| Formula | Space group | Case | Theory | Remark | Result | experiment |
|---|---|---|---|---|---|---|
| cubic ordered ZnTe0.25Se0.75 | P-43m, No. 215 | - | PBE | doubtful | ⟨ε∞⟩ 8.122; static refractive index n(0) averaged over directions 2.850 | - |
| tetragonal cadmium indium selenide | P-42m, No. 111 | -1.2% uniaxial strain along [100] | PBEsol | doubtful | ⟨ε∞⟩ 8.166; static refractive index n(0) averaged over directions 2.857 | - |
| α-silicon nitride | - | -3.6% biaxial strain in the (0001) plane, other dimensions held | r²SCAN | - | ⟨ε∞⟩ 3.982 | unstrained Si3N4 (phase not stated): electronic permittivity = 4 |
| rutile titanium dioxide | - | +1% biaxial strain in the (001) plane, other dimensions held | PBEsol | - | ⟨ε∞⟩ 7.863; static refractive index n(0) averaged over directions 2.804; Δn (ne − no) 0.287 | unstrained TiO2 (rutile, P42/mnm): electronic permittivity = 7.37 (weighted mean over directions), refractive index = 2.616 (at 589 nm, lower of two principal indices), size of the birefringence = 0.287 (at 589 nm) |
| trigonal ordered Mg0.25Zn0.75O | P3m1, No. 156 | - | PBEsol | doubtful | ⟨ε∞⟩ 4.488 | - |
| rhombohedral cesium lead fluoride | - | - | PBEsol | - | ⟨ε∞⟩ 3.019; static refractive index n(0) averaged over directions 1.738; Δn (ne − no) -0.004 | CsPbF3 (Pm-3m): refractive index = 1.599 (powder, at 589 nm, grain immersion) |
| monoclinic ordered Hg0.25Zn0.75S | Pm, No. 6 | at 3 GPa | PBEsol | doubtful | ⟨ε∞⟩ 6.828; static refractive index n(0) averaged over directions 2.613 | - |
| hexagonal Ba3BPO3 | P63/mmc, No. 194 | - | LDA | - | ⟨ε∞⟩ 5.309; static refractive index n(0) averaged over directions 2.304 | - |
| tetragonal digallium pentatelluride | I4/m, No. 87 | - | PBEsol | doubtful | ⟨ε∞⟩ 17.41; static refractive index n(0) averaged over directions 4.172 | - |
| zinc-blende cadmium sulphide | - | +3% uniaxial strain along [001], other dimensions held | PBEsol | doubtful | ⟨ε∞⟩ 6.573; static refractive index n(0) averaged over directions 2.564 | unstrained CdS (hawleyite, F-43m): refractive index = 2.5 (at 589 nm); unstrained CdS (zincblende, F-43m): electronic permittivity = 5.27 |
| orthorhombic ordered Mg0.25Cd0.25Zn0.5O | Amm2, No. 38 | +1.5% uniaxial strain along [010], other dimensions held | PBE | doubtful | ⟨ε∞⟩ 5.053; static refractive index n(0) averaged over directions 2.248 | - |
| cubic indium fluoride | Pm-3m, No. 221 | on the lattice of ScF3 | PBE | - | ⟨ε∞⟩ 2.083; static refractive index n(0) averaged over directions 1.443; Δn (ne − no) 0.000 | unstrained InF3 (R-3c): refractive index = 1.453 (at 589 nm) |
| Al2O3 | R-3 | - | r²SCAN | - | ⟨ε∞⟩ 2.974; static refractive index n(0) averaged over directions 1.724; Δn (ne − no) -0.038 | Al2O3 (phase not stated): electronic permittivity = 3.1 (from n squared), size of the birefringence = 0.008; Al2O3 (sapphire, R-3c): refractive index = 1.76 (visible) |
| cubic InTl2LiF6 | Fm-3m, No. 225 | -1% uniaxial strain along [001] | r²SCAN | - | ⟨ε∞⟩ 2.943; static refractive index n(0) averaged over directions 1.715; Δn (ne − no) 0.003 | - |
| 4H-silicon carbide | - | +2% biaxial strain in the (0001) plane | PBEsol | - | ⟨ε∞⟩ 7.325 | unstrained SiC (4-layer polytype, P63mc): electronic permittivity = 6.78 (along c, fit to measured refractive indices) |
| YSc2InN4 | I-4m2 | - | PBEsol | doubtful | ⟨ε∞⟩ 10.63; static refractive index n(0) averaged over directions 3.261 | - |
| zinc-blende aluminum phosphide | - | - | PBEsol | - | ⟨ε∞⟩ 8.299; static refractive index n(0) averaged over directions 2.881; Δn (ne − no) 0.000 | electronic permittivity = 7.54, refractive index = 3 (zincblende, at 500 nm) |
| tetragonal ZrOS | P4/nmm | -1.5% biaxial strain in the (001) plane | PBE | doubtful | ⟨ε∞⟩ 10.33; static refractive index n(0) averaged over directions 3.214 | - |
| hexagonal AgK5Se3 | P-62m, No. 189 | +1.5% biaxial strain in the (0001) plane, other dimensions held | PBEsol | doubtful | ⟨ε∞⟩ 4.338; static refractive index n(0) averaged over directions 2.083 | - |
| layered alpha-lithium aluminum oxide | - | +2.4% biaxial strain in the (0001) plane | r²SCAN | - | ⟨ε∞⟩ 2.951 | - |
| zinc-blende indium phosphide | F-43m, No. 216 | - | PBE+D3 | doubtful | ⟨ε∞⟩ 12.16; static refractive index n(0) averaged over directions 3.488 | electronic permittivity = 9.6 (cubic), refractive index = 3.549 (at 619.9 nm, spectroscopic ellipsometry) |
| wurtzite cadmium telluride | P63mc, No. 186 | - | PBE | doubtful | ⟨ε∞⟩ 9.143; static refractive index n(0) averaged over directions 3.024 | CdTe (F-43m): electronic permittivity = 7.1, refractive index = 2.75 (below the absorption edge) |
| monoclinic ordered AlP0.25As0.5Sb0.25 | Cm, No. 8 | - | PBE | doubtful | ⟨ε∞⟩ 9.909; static refractive index n(0) averaged over directions 3.148 | - |
| rh-indium(III) oxide | - | - | PBEsol | doubtful | ⟨ε∞⟩ 5.104; static refractive index n(0) averaged over directions 2.259 | In2O3 (Ia-3): electronic permittivity = 3.95, refractive index = 2.05 (298 K, at photon energy near the band gap) |